Calculated properties

According to GGA-PBEsol, Ta3NbC5 in #8 has a D(E) averaged from about 0.2 eV below to about 0.2 eV above EF of 0.396 states/eV per atom.
According to LDA, Sb2AuTe4 in #156 has an atomic volume of 30 Å³ per atom.
At the SOGGA level, CuNi4Al5 in #156 (2 GPa) shows an atomic volume of 12 Å³ per atom.
At the LDA level, MnCu2Ga in P4/mmm (remark: not the ground state; doubtful: it relaxed to a cell whose proportions differ from the given one's by over 8%) shows a theoretical energy gap of 0.0 eV.
According to HSE06+D3, Zn2In2S5 in #160 ((11-20)-plane biaxial strain: -2.25%) has a lattice constant c of 44.35 Å, a crystal density of 4.508 g/cm3, a mean nearest-neighbour distance of 2.363 Å, a shortest bond length from S to its first coordination sphere of 2.228 Å, a maximum first-shell bond length around sulfur of 2.578 Å and a strain component in the direction normal to (11-20) of 2.145 %. Experimentally, unstrained Zn2In2S5 (IIIa, R3m) has a = 3.85, c = 46.27 Å (300 K).
According to GGA-PBEsol, CsPrS2 in #166 (1 GPa) has a total magnetic moment per atom of 0.5 μB/atom.
At the optB88-vdW level, NbSn2 in #70 (remark: doubtful: it includes the strain energy of another functional's geometry) shows a formation energy of -0.1 eV per atom.
According to HSE, orthorhombic BeSiN2 in Pna21 (-0.5% biaxial strain in the (010) plane) has an atomic volume of 8 Å³ per atom. When unstrained BeSiN2 (Pna21) is measured, the volume is 8.36 Å³/atom (diffraction).
According to r²SCAN, cubic PbVO3 in #221 has an atomic volume of 12 Å³ per atom. Measurements on PbVO3 (P4mm) find a volume of 13.53 Å³/atom (300 K, diffraction).
According to v2-sregTM, TiNiCu4Al2 in #47 has a D(E) averaged from about 0.2 eV below to about 0.2 eV above EF of 0.589 states/eV per atom.
According to r²SCAN, CuCdHgGaS4 in #82 (in the unit cell of CuCdHgGaSe4) has a mean nearest-neighbour distance of 2.470 Å and a mean distance d_avg of the 4 nearest atoms from the S site of 2.551 Å.
According to r²SCAN, MgZn4SSe4 in R3m (+0.75% biaxial strain in the (10-10) plane) has a lattice constant c of 49.56 Å, a crystal density of 4.592 g/cm3, a mean nearest-neighbour distance of 2.433 Å, a shortest bond length from Se to its first coordination sphere of 2.454 Å, a maximum first-shell bond length around selenium of 2.587 Å and a strain component in the direction normal to (10-10) of -0.622 %.